Simulation summary

## Nb3Si5C8 [P3m1], +2.4% uniaxial strain along [1-100]
r²SCAN results
average DOS within approximately ±0.4 eV of the Fermi level: 0.320 states/eV per atom
strain energy: 7.347 meV per atom
longitudinal stress in uniaxial tension (+) or compression (−): 8.344 GPa

## Al3B3P4As2 [No. 156]
AM05+SOC results
remark: doubtful: it includes the strain energy of another functional's geometry
heat of formation: -0.11 eV atom⁻¹

## Gd2Li2In [No. 127]
r²SCAN results
softest optical mode frequency at q = 0 (negative if unstable): 49.24 cm⁻¹

## RbCd4P2As [No. 166]
PET-OMat-S (machine-learned potential) results
VRH shear modulus G: 20.72 GPa
E_Hill: 52.10 GPa
elastic stiffness constant C11: 76.98 GPa
elastic stiffness constant C12: 25.49 GPa
elastic stiffness constant C13: 20.01 GPa
elastic stiffness constant C33: 47.35 GPa

## hexagonal SrNiO3, (11-20) plane strained biaxially by +0.8%
r2SCAN+SOC results
volume: 12.0 A^3/atom

## Na3CrO8 [No. 121]
r²SCAN results
heat of formation: -1.22 eV atom⁻¹

## TaZrCo4Mo2 [P-4m2]
PBEsol results
heat of formation: 0.12 eV atom⁻¹

## MnNiCl6 [No. 162]
LDA results
maximum spin magnetic moment on a single atom: 2.587 μB

## Pb2FeNbO6 [Fm-3m]
HSE06 results
remark: not the ground state
theoretical electronic band gap: 2.53 eV
measured: PbFe0.5Nb0.5O3 (perovskite, Cm): band gap 2.67 eV (ceramic)

## B4NPSb2 [No. 160]
PET-MAD-S 1.6 (machine-learned potential) results
heat of formation: 0.40 eV atom⁻¹

## Sr2Mg2SiGa [No. 11]
r²SCAN results
average DOS within approximately ±0.4 eV of the Fermi level: 0.383 states/eV per atom

## In2Si2O7 [No. 12], uniaxial strain ∥ [001]: -0.8%
PBEsol results
average electron effective mass: 0.35 mₑ

## ordered Zr0.25Ti0.75O2 [No. 6], uniaxial strain ∥ [010]: -1.2%
WC results
theoretical electronic band gap: 2.60 eV

## dhcp Al [No. 194], +2.25% biaxial strain in (0001), no Poisson relaxation
EAM (force field) results
strain energy: 8.930 meV per atom
average of the two in-plane principal stresses (tension taken as positive): 3.681 GPa

## BaNb2O6 [Pbcn]
HSE06 results
theoretical electronic band gap: 5.12 eV
measured: BaNb2O6 (C2221): band gap 3.84 eV (powder, diffuse reflectance)

## Ti2MoS2Se4 [No. 156]
r2SCAN+rVV10 results
volume: 21.4 A^3/atom